{"compound": "trigonal CaF6Pb2", "space_group": "P-3m1", "method": "r2SCAN", "remark": "without LO-TO splitting", "highest phonon wavenumber at q = 0 (without LO–TO splitting) [cm⁻¹]": 372}
{"compound": "elpasolite K2NaScF6", "space_group": "Fm-3m", "method": "r2SCAN", "remark": "without LO-TO splitting", "highest phonon wavenumber at q = 0 (without LO–TO splitting) [cm⁻¹]": 540}
{"compound": "Rh4Hg3Sn", "space_group": "Im-3m", "method": "linear response in PBEsol", "λep": 0.10}
{"compound": "monoclinic dilead molybdate", "space_group": "C2/m", "method": "r2SCAN, averaged at 300 K", "average hole effective mass [m_e]": 2.27}
{"compound": "trigonal LuO8TlW2", "space_group": "P-3m1", "method": "r2SCAN", "electronic contribution to the dielectric constant": 3.17}
{"compound": "Pd2HgZn", "space_group": "I4/mmm", "method": "r2SCAN", "E_f [eV atom⁻¹]": -0.4}
{"compound": "orthorhombic GePtS", "space_group": "Pca21", "method": "Boltzmann equation in PBEsol", "PBEsol mean lattice thermal conductivity κL at 300 K [W/m-K]": 26.6}
{"compound": "monoclinic BaCaNb4O8", "space_group": "P21/m", "method": "r2SCAN", "ρ [g/cm³]": 5.98, "E_hull (compound itself excluded from the hull) [meV atom⁻¹]": 23, "cohesion energy [eV atom⁻¹]": 6.64}
{"compound": "monoclinic Ag2BaTe2", "space_group": "C2/m", "method": "r2SCAN", "ρ [g/cm³]": 6.45, "E_hull (compound itself excluded from the hull) [meV atom⁻¹]": 25, "cohesion energy [eV atom⁻¹]": 3.37}
{"compound": "Tl6Si2O7", "space_group": "R-3", "method": "LDA", "mean atomic volume [A^3/atom]": 21}
{"compound": "tetragonal ordered Ba0.5Sr0.5Tl3", "space_group": "P4/mmm", "method": "r2SCAN", "mean atomic volume [A^3/atom]": 32}
{"compound": "trigonal PdPt2S6", "space_group": "P-3m1", "system": "temperature: 300", "method": "Boltzmann equation in PET-MAD, on a structure that the potential relaxed and DFT didn't", "wave-like tunneling fraction of κL at 300 K from the Boltzmann transport equation with a machine learning potential [%]": 0.0, "four-phonon scattering fraction for heat-carrying phonons at 300 K (BTE, MLIP) [%]": 7, "mean free path above which phonons carry half of the heat at 300 K (Boltzmann transport, machine-learned potential) [nm]": 256.5}
{"compound": "monoclinic cadmium(II) thiocyanate", "space_group": "P21/c", "method": "r2SCAN, of the electrons alone, at long wavelengths", "refractive index": 1.858, "birefringence": 0.414}
{"compound": "MoNiSi", "space_group": "Cmcm", "method": "r2SCAN", "solar absorptance of a flat surface [%]": 41, "plasmonic quality factor −ε1/ε2 at 633 nm": 0.00, "R(633 nm) [%]": 59, "daylight transmittance at a film thickness of 10 nm [%]": 18, "difference in reflectivity between polarization directions at a wavelength of 633 nm [points]": 1, "imaginary part of the interband dielectric function averaged over 800–2500 nm": 42.8}
{"compound": "ThMgNi2Bi2", "space_group": "P-4m2", "method": "r2SCAN with spin-orbit coupling", "r2SCAN+SOC band gap [eV]": 0.00}
{"compound": "hexagonal CaNPt", "space_group": "P-6m2", "method": "r2SCAN+rVV10, from the optical spectrum", "plasma frequency ωp of the free electrons [eV]": 5.28}
{"compound": "Hg4TaCl6", "space_group": "C2/m", "method": "r2SCAN+rVV10, for the best-conducting or the mean polarisation", "photon energy at which the interband ε2 reaches 1 for the best-conducting or the mean polarization [eV]": 1.11, "lowest plasmon excitation energy (polarization-averaged or polarized along the best-conducting direction) [eV]": 2.84}
{"compound": "rhombohedral B4CScTi2", "space_group": "R-3m", "method": "PBEsol", "net spin moment [μ_B/atom]": 0.0}
{"compound": "orthorhombic sodium magnesium phosphate", "space_group": "Pca21", "method": "r2SCAN+rVV10", "static εr": 5}
{"compound": "monoclinic Mg4PS4Sc", "space_group": "Cm", "method": "HSE06", "net spin moment [μ_B/atom]": 0.0}
{"compound": "PdZrSe2S2", "space_group": "R-3m", "system": "no spin", "method": "r2SCAN+rVV10", "ρ [g/cm³]": 5.14, "cohesion energy [eV atom⁻¹]": 4.70}
{"compound": "stannite CuZn2GaSe4", "space_group": "I-42m", "method": "HSE06", "net spin moment [μ_B/atom]": 0.0}
{"compound": "cubic perovskite cesium strontium chloride", "method": "r2SCAN+rVV10", "E_f [eV atom⁻¹]": -2.7}
{"compound": "monoclinic KNaTe3Zr", "space_group": "P21/m", "method": "r2SCAN+rVV10", "mean atomic volume [A^3/atom]": 36}
{"compound": "orthorhombic ClSeY", "space_group": "Pmmn", "method": "an optimally tuned hybrid (PBE-based, with a spin-orbit correction)", "min. direct gap minus Eg (optimally tuned hybrid DFT) [eV]": 0.10}
{"compound": "tetragonal Br4CuGa", "space_group": "P-42c", "method": "r2SCAN+rVV10", "ρ [g/cm³]": 4.49, "E_hull (compound itself excluded from the hull) [meV atom⁻¹]": -27, "cohesion energy [eV atom⁻¹]": 2.94}
{"compound": "MgZnMo3O8", "space_group": "P63mc", "method": "r2SCAN", "net spin moment [μ_B/atom]": 0.0}
{"compound": "tetragonal IrPRb", "space_group": "P4/nmm", "method": "vdW-DF3-opt2", "net spin moment [μ_B/atom]": 0.0}
{"compound": "orthorhombic CuP4Si3", "space_group": "Pmm2", "method": "r2SCAN", "mean atomic volume [A^3/atom]": 18}
{"compound": "orthorhombic Cl6GePb2", "space_group": "P212121", "method": "r2SCAN+rVV10", "mean atomic volume [A^3/atom]": 26}
{"compound": "alpha-lithia", "method": "HSE06", "mean atomic volume [A^3/atom]": 8, "lab value": "volume 8.26 Å³/atom (diffraction)"}
{"compound": "rhombohedral BiIMg2", "space_group": "R-3m", "method": "r2SCAN+rVV10", "ρ [g/cm³]": 5.16, "E_hull (compound itself excluded from the hull) [meV atom⁻¹]": 49, "cohesion energy [eV atom⁻¹]": 2.51}